First-principles data

Compound, Symmetry, System, Theory, Remark, Result, experimental value
ordered Mg0.6Zn0.4S0.2Te0.8, Cm, -, DFT-HSE06, -, calculated direct band gap 2.606 eV; hole eff. mass (directional harmonic avg.) 0.396 m_e, -
ZnAt2, P42/nmc, -, r2SCAN+D4+SOC, -, formation energy -0.36 eV per atom, -
orthorhombic perovskite NbKO3, -, biaxially strained by -2.4% in the (001) plane, DFT-PBEsol, -, calculated direct band gap 2.838 eV, -
AuBa2As, Fm-3m, -, r2SCAN+SOC, -, cell volume per atom 31.7 A^3/atom, -
AlAuS2, I-42d, -, PET-MAD-S 1.6 (machine-learned potential), -, maximum phonon frequency at Γ (simulation cell) 437.9 cm-1, -
YGdAl4, F-43m, -, DFT-HSE06, -, density of electronic states g(E) within roughly 0.2 eV on either side of the Fermi level 0.413 states/eV per atom; near-EF spin polarization -36.13 %; highest spin magnetic moment among all atomic sites 7.383 μ_B, -
1T-NbSe2, P-3m1, -0.75% uniaxial strain along [1-100], PBEsol+DMFT, -, calculated band gap 0.00 eV, "unstrained NbSe2 (P63/mmc): band gap 0 eV (a metal, no gap)"
AlTa8, I4/mmm, -, DFT-r2SCAN, -, cell volume per atom 17.8 A^3/atom, -
MgGe4Se5, C2/m, -, DFT-HSE06, -, cell volume per atom 22.1 A^3/atom, -
ZrK2H6, P-62m, -, DFT-r2SCAN, -, me* 1.51 m_e, -
CuCaF6, R-3, -, DFT (LDA), -, near-EF spin polarization 98.98 %; highest spin magnetic moment among all atomic sites 0.466 μ_B, -
MgZnHg4Se4Te2, Cm, at 8 GPa, HISS, -, calculated band gap 1.47 eV, -
CaMnSi2O6, R-3, -3% uniaxial strain along [11-20], DFT-r2SCAN, -, frequency of the lowest Γ-point optical mode (negative values denote imaginary frequencies) 127.0 cm-1, -
AuMoZr2, Fm-3m, at the lattice parameters of Ti2MoAu, DFT-r2SCAN, -, density of electronic states g(E) within roughly 0.2 eV on either side of the Fermi level 0.646 states/eV per atom; ⟨vF⟩ 4.862 10⁵ m/s, -
Sc3LuN4, P-43m, -, DFT-PBEsol, -, hole eff. mass (directional harmonic avg.) 1.622 m_e; G_Hill 42.61 GPa; E_Hill 116.4 GPa; second-order elastic constant C11 173.6 GPa; second-order elastic constant C12 129.8 GPa, -
Rh2LiSi, Fm-3m, -, DFT-HSE06, -, frequency of the lowest Γ-point optical mode (negative values denote imaginary frequencies) 241.7 cm-1, -
AuNi2ZnN, P4/mmm, at the lattice parameters of MgNi2AuN, DFT-PBEsol, -, "density of electronic states g(E) within roughly 0.2 eV on either side of the Fermi level 0.676 states/eV per atom; highest spin magnetic moment among all atomic sites 0.000 μ_B; Drude plasma energy ħω_p averaged over directions 3.439 eV; ωp (basal plane) 3.297 eV; ħω_p,c 3.705 eV; bulk resistivity × MFP, directional mean 12.45 10⁻¹⁶ Ω m²", -
AgAuScY, P4mm, -, DFT-r2SCAN, -, unit cell dimension a 3.491 Å; length of lattice vector c 7.043 Å; ρ 8.484 g cm⁻³; mean nearest-neighbour (NN) spacing 2.971 Å, -
ordered Mg0.5Zn0.5Se, R3m, biaxially strained by +1.5% in the (0001) plane, DFT-PBEsol, -, calculated band gap 1.42 eV, -
InCuMg2Se4, Cm, -, DFT-HSE06, -, me* 0.15 m_e, -
TlK2AsI6, R3, -, DFT-r2SCAN, -, cell volume per atom 44.4 A^3/atom, -
PtSrO3, Cmcm, -, DFT (LDA), -, me* 1.22 m_e, -
Cu2NiBa, R-3m, -, SCAN, -, density of electronic states g(E) within roughly 0.2 eV on either side of the Fermi level 0.540 states/eV per atom; ⟨vF⟩ 4.873 10⁵ m/s, -
ordered Rb0.5Na0.5HI2, I222, -, HISS, -, calculated band gap 4.94 eV, -
NbTiC, R3m, -, DFT (LDA), -, density of electronic states g(E) within roughly 0.2 eV on either side of the Fermi level 0.725 states/eV per atom; ⟨vF⟩ 3.358 10⁵ m/s, -
ordered NaVBr2.5Cl0.5, Amm2, -, DFT-HSE06, not the ground state; doubtful: two programs disagree under PBEsol, cell volume per atom 30.8 A^3/atom, -
In3Al2P2Sb3, R3m, -, rev-vdW-DF2, doubtful: it includes the strain energy of another functional's geometry, formation energy -0.12 eV per atom, -
Al2Ca2Se5, P-3m1, biaxially strained by +1% in the (0001) plane, rVV10, -, elastic strain energy 1.461 meV/atom; mean biaxial stress (tension positive) 0.870 GPa, -
AuPd3, I4/mmm, biaxially strained by -0.75% in the (100) plane, DFT-PBEsol, -, density of electronic states g(E) within roughly 0.2 eV on either side of the Fermi level 1.572 states/eV per atom; ⟨vF⟩ 2.446 10⁵ m/s; elastic strain energy 0.616 meV/atom; mean biaxial stress (tension positive) -1.028 GPa, -
ordered Ge0.6Si0.4, R-3m, biaxially strained by +3% in the (0001) plane, DFT-r2SCAN, -, calculated direct band gap 0.335 eV, -
Pb3SeTe2, Immm, -, PET-OMAD-S (machine-learned potential), -, formation energy -0.42 eV per atom, -
Ga3Ru4Mn, R-3m, -, DFT-r2SCAN, not the ground state, frequency of the lowest Γ-point optical mode (negative values denote imaginary frequencies) 117.1 cm-1, -